Calculated properties

DFT-PBEsol run on α-CsFO₂S (Pnma), -2% biaxial strain in the (001) plane finished: unit-cell parameter a = 8.689 Å, cell parameter along the b axis = 6.192 Å, length of lattice vector c = 7.959 Å, mass density = 3.349 g/cc, average nearest-neighbour interatomic distance = 1.848 Å, shortest F–neighbor distance in the first coordination shell = 1.752 Å [observed: CsFO2S (Pnma): a = 7.91, b = 6.661, c = 7.989 Å (powder, on the paper's own axes)]
DFT-PBE run on H₂LiNa (P4/mmm), -2% biaxial strain in the (001) plane finished: hole effective mass m_h* harmonically averaged over directions = 0.653 m0, E_strained − E_unstrained = 1.800 meV per atom, mean biaxial stress (tension positive) = -1.435 GPa
PET-OMat-S (machine-learned potential) run on Ge₂Hg₃K₂Te₈ (C2) finished: VRH shear modulus G = 4.71 GPa, Young's modulus E in the Hill approximation = 12.46 GPa
DFT-PBEsol run on PtS₄Zr (P2/m) finished: hole effective mass m_h* harmonically averaged over directions = 0.539 m0